{"compound": "Cs2KMnF6", "space_group": "Fm-3m", "method": "HSEsol", "calculated band gap [eV]": 3.6}
{"compound": "barite-type BaCrO4", "method": "RPBE", "calculated band gap [eV]": 2.9, "observed": "band gap 2.63 eV"}
{"compound": "F3Ga", "space_group": "R-3c", "method": "HSEsol", "calculated band gap [eV]": 7.8, "observed": "band gap 9.8 eV"}
{"compound": "AsSe2Tl", "space_group": "P2_1/c", "system": "on the r2SCAN+rVV10 structure", "method": "G0W0@r2SCAN, plus r2SCAN's shift by spin-orbit coupling", "calculated band gap [eV]": 1.7}
{"compound": "K2Ce(PO4)2", "space_group": "I41/amd", "system": "on the r2SCAN structure", "method": "mTASK", "calculated band gap [eV]": 2.0, "observed": "K2Ce(PO4)2 (P21/c): band gap 2.46 eV (optical absorption)"}
{"compound": "sanmartinite (O4WZn)", "method": "vdW-DF3-opt2", "calculated band gap [eV]": 2.8}
{"compound": "wittichenite (BiCu3S3)", "system": "on the r2SCAN structure", "method": "CAM-B3LYP", "calculated band gap [eV]": 4.4, "observed": "optical gap 1.4 eV (direct forbidden Tauc fit, optical absorption)"}
{"compound": "rutile F2Mn", "space_group": "P4_2/mnm", "system": "on the r2SCAN+U structure", "method": "B3LYP", "calculated band gap [eV]": 4.9, "observed": "band gap 9.0 eV (rutile)"}
{"compound": "Ga2GeNa2S6", "space_group": "Fdd2", "system": "on the r2SCAN structure", "method": "LC-ωPBE", "calculated band gap [eV]": 8.9, "observed": "band gap 3.1 eV (orthorhombic)"}
{"compound": "GdPdBi", "space_group": "F-43m", "method": "B3LYP", "calculated band gap [eV]": 0.4, "observed": "band gap 0.07 eV (polycrystal, thermal activation of resistivity above room temperature)"}
{"compound": "Cs2Hg3S4", "space_group": "Ibam", "method": "HSE06+D3", "calculated band gap [eV]": 2.9, "observed": "band gap 2.81 eV (direct)"}
{"compound": "B1 SrTe", "method": "r2SCAN+rVV10", "calculated band gap [eV]": 2.1, "observed": "smallest direct gap 3.6 eV (optical spectroscopy)"}